Formula  Space group  Method  Result  expt.
AlSnSe  R-3m  r2SCAN+rVV10  Se 4p-band center vs. E_F (occupied states) -4.92 eV  -
C₄H₆S₄  P2₁/c, monoclinic  r2SCAN+rVV10  atomic volume 12.5 Å^3/atom  volume = 13.47 Å³/atom (293 K, diffraction)